compound	space group	system	functional	remark	result	measured
CrOCl	Pmmn, orthorhombic	2D slab, 2-layer	rev-vdW-DF2	-	largest spin moment on one atom 2.832 μB	-
B2 CuPd	-	-	PBEsol	-	Drude plasma energy (mean over directions) 5.711 eV; resistivity times mean free path, ρλ (mean over directions) 9.132 10⁻¹⁶ Ω m²	-
HfZrSe2Te2	Pm	sheet, 1 layer	rev-vdW-DF2	-	work function 4.9 eV	-
MgZn3O4	Amm2, orthorhombic	(010) surface plane, 11.7 Å thin film	PBEsol	doubtful: the cell's symmetry or starting geometry may have kept it from a lower structure	surface energy 2.8 J/m²	-
beta-GaS	-	2D slab, 3-layer	HSE06@PBE	-	theoretical band gap 2.6 eV	GaS (2H hexagonal, P63/mmc): band gap = 2.7 eV (few layers, 5 layers, spectroscopic imaging ellipsometry)
Mg3ZnSi4O12	C2, monoclinic	-	PBEsol	-	density 3.359 g/cm³; mean distance to the nearest neighbour 1.705 Å; lattice constant a 10.07 Å; lattice constant b 8.822 Å; lattice constant c 5.335 Å; β of the conventional cell 112.7 °	-
Mg4ZnSe5	I4/m, tetragonal	neutral vacant selenium site (VSe) (next to 4 Mg and 2 Zn), supercell of 30 atoms	PBE	-	mean outward shift of the defect site's first shell of neighbours 0.311 Å; largest shift of a host atom 0.335 Å	-
SrCaCu10	P6/mmm, hexagonal	neutral vacant copper site (VCu) (site 1 of 3), 36-atom supercell, referenced to the pure elements	PBE	-	formation energy 0.8 eV	-
In2Ga2TeS3	R3m, rhombohedral	-	r2SCAN+rVV10+SOC	doubtful: it includes the strain energy of another functional's geometry	energy of mixing from InGaS2 and InGaTe2 in the R3m structure 68.90 meV/atom	-
YThNi4B4C2	Cmmm	-	r2SCAN	-	theoretical band gap 0.0 eV	-
zincblende SiGe	F-43m, cubic	(110) surface plane, H-passivated thin film, t = 9.9 Å	WC	-	ionization potential 4.5 eV	-
TiSe	P63/mmc	(10-10) surface, 5.8 Å film	PBEsol	-	mean distance to the nearest neighbour 2.530 Å; distance between the film's outermost nuclei 4.879 Å; shortest distance between two atoms 2.516 Å	-
delta-HfN	-	(001) surface plane, 13.6 Å thin film	PBEsol	-	density of states within about 0.2 eV of the Fermi level 0.284 states/eV per atom	-
Ta2O5	Cmmm, orthorhombic	neutral vacant oxygen site (VO) (site 3 of 3), 28-site supercell, μ_Ta at the Ta-rich limit	PBE	-	formation energy 2.3 eV	-
Cu2NiSn	Pmmn	(100) surface, 4.3 Å film	PW91	-	work function 4.4 eV	-
GaAl5AsP5	Pmm2, orthorhombic	neutral phosphorus antisite on the aluminum site (PAl) (next to 4 P), supercell of 24 atoms	PBE	doubtful	net spin moment of the cell 0.096 μB	-
chalcopyrite MgSnAs2	-	(110) surface plane, 8.7 Å thin film	PBE	-	theoretical smallest direct gap 1.040 eV	-
SnS2	-	2D slab	HSE06@PBE	-	theoretical band gap 2.4 eV	-
B2 MgLi	Pm-3m	-	PBEsol	-	volume 20 Å³ per atom	-
NbMoRu2	P4/mmm, tetragonal	niobium-site vanadium, substitution level 1/8	PBE	-	density of states within about 0.4 eV of the Fermi level 1.063 states/eV per atom	-
HfNbCN	P4/mmm, tetragonal	-	PET-OMat-S (machine-learned potential)	-	volume 12 Å³ per atom	-
VMoN2	P-3m1, trigonal	(10-10) surface plane, 4.8 Å thin film	PBEsol	-	density of states within about 0.2 eV of the Fermi level 0.535 states/eV per atom	-
GaAl4As5	Imm2	(010) surface, 10.1 Å film	HSE06@PBE	-	theoretical band gap 1.4 eV	-
Mg2AgCuSb2	R3m	neutral Ag vacancy, 24-atom cell, from the pure elements	PET-OMat-S (machine-learned potential)	-	formation energy 0.1 eV	-